TlHg2LiTe4 in No. 5
functional: DFT-PBEsol
density: 6.882 g/cm³
mean distance to the nearest neighbour: 2.754 Å

Au2AsBi in I-42d, on the lattice of Tl2AsBi
functional: DFT-HSE06
calculated band gap: 0.00 eV

β-CuCNS in No. 160, +1.6% uniaxial strain along [11-20], other dimensions held
functional: DFT-PBEsol
calculated smallest direct gap: 2.362 eV
lab value: CuCNS (rhombohedral beta-CuCNS, R3m): smallest direct gap 3.84 eV (film, UV-vis absorption)

Zr3HfSb2As2 in No. 156
functional: DFT-HSE06
remark: doubtful
density of states within about 0.2 eV of the Fermi level: 0.231 states/eV per atom